Simulation summary

formula; space group; system; functional; remark; result; experiment
trigonal Cu2MgPd3; P-3m1; at the lattice parameters of Pd3AgCu2; HSEsol+SOC; -; calculated band-gap energy 0.00 eV; -
rhombohedral Sb2Se2Te; R3m; -3% [0001] uniaxial strain, lateral dimensions fixed; rVV10; -; "energy difference ΔE with respect to the unstrained lattice 4.496 meV atom⁻¹; stress along the uniaxial loading direction (positive for tension) -1.694 GPa"; -
monoclinic GaY4Si3; Cm; -; DFT (PBEsol); -; "electronic density of states near the Fermi level (within about 0.2 eV) 0.610 states/eV per atom; Hill-averaged shear modulus GH 65.49 GPa; E_VRH 158.2 GPa; Poisson's ratio (Voigt–Reuss–Hill average) 0.208; longitudinal wave speed cL in a polycrystal 6.019 km/s; transverse elastic wave velocity in the polycrystal 3.655 km/s"; -
trigonal Al3CuRh2; P3m1; -; PBEsol+DMFT; -; "largest paramagnetic-state d-shell local moment at long times 0.089 μ_B; maximum short-time (τ = 0) d-shell moment 1.216 μ_B; quasiparticle mass enhancement factor m*/mb 1.119"; -
tetragonal SnHf2Sb3; P-4m2; ε_biax = +2.25% in the (100) plane, all other strains zero; WC; -; electronic density of states near the Fermi level (within about 0.2 eV) 0.405 states/eV per atom; -
In3BP3As; Amm2; -; OFR2; -; calculated band-gap energy 0.18 eV; -
gamma-CuTi; P4/nmm; (100) in-plane biaxial strain of -2.4%; PET-OMAD-S (machine-learned potential); -; lowest optical phonon frequency at Γ (imaginary shown as negative) 174.3 1/cm; -
cubic InEr3O; Pm-3m; at the lattice parameters of Sc3InO; DFT (PBEsol); -; "mean NN distance 2.378 Å; average Er-site bond length (2 nearest neighbors) 2.196 Å"; -
Ta4WMo; P4/mmm; -; HSEsol; -; V/N 16.8 A^3/atom; -
half-Heusler IrZrAs; F-43m; -; PET-OMat-S (machine-learned potential); -; E_f -0.92 eV atom⁻¹; -
tetragonal Al2GaBN4; I-4; -; DFT (PBEsol); without LO-TO splitting; highest-frequency Γ mode without LO–TO splitting 788 1/cm; -
orthorhombic ZnMg4S2Se3; Imm2; (001) in-plane biaxial strain of +1.5%; r2SCAN+D4; -; V/N 24.0 A^3/atom; -
trigonal YLaLiC3O9F; P3m1; -; DFT (r2SCAN); doubtful: two programs disagree under PBEsol; average electron effective mass 1.70 m0; -
monoclinic Sr4O2SBr2; C2/m; -; GW (G₀W₀@HSE06); -; calculated min. direct gap 4.280 eV; -
rhombohedral GaIn3ScN5; R3m; (0001) in-plane biaxial strain of -2.25%; PET-MAD-S 1.6+D3(BJ) (machine-learned potential); without LO-TO splitting; highest-frequency Γ mode without LO–TO splitting 708 1/cm; -
orthorhombic AuFrS; Cmcm; -; r2SCAN+rVV10; -; E_f -0.85 eV atom⁻¹; -
Mo3AsP2; R32; -; TM; -; V/N 14.8 A^3/atom; -
tetragonal ordered Fe2Sb0.25As0.75; I4mm; -; hybrid DFT (HSE06); -; net spin moment 2.06 Bohr magnetons per atom; -
4H-carborundum; P6_3mc; (11-20) in-plane biaxial strain of -0.5%; DFT (PBEsol); without LO-TO splitting; highest-frequency Γ mode without LO–TO splitting 918 1/cm; unstrained SiC (3-layer polytype, F-43m): highest zone-centre phonon = 795 cm⁻¹ (Raman)
monoclinic Cd4SeS2Te; Cm; -; DFT (r2SCAN); -; "directional harmonic mean hole mass ⟨1/mh*⟩⁻¹ 0.304 m0; maximum zone-centre phonon frequency ω_max of the modelled cell 259.1 1/cm"; -
tetragonal B2NP; P-4m2; (110) in-plane biaxial strain of +1.2%; DFT (r2SCAN); -; "lowest optical phonon frequency at Γ (imaginary shown as negative) 264.4 1/cm; lattice thermal conductivity (κxx + κyy + κzz)/3 at 300 K 61.77 W/mK; lattice thermal conductivity κ⊥ (normal to c) at 300 K 67.54 W/mK; κL along the c axis at 300 K 50.23 W/mK; directionally averaged lattice thermal conductivity at 300 K without isotope scattering 64.66 W/mK"; -
trigonal SnInSb; P3m1; -; DFT (r2SCAN); -; E_f -0.01 eV atom⁻¹; -
orthorhombic ordered WSi0.75Ge1.25; Imm2; at a pressure of 10 GPa; DFT (r2SCAN); -; V/N 13.8 A^3/atom; -
tetragonal FeNiSe2; P-4m2; -; r2SCAN-L; not the ground state; calculated band-gap energy 0.00 eV; -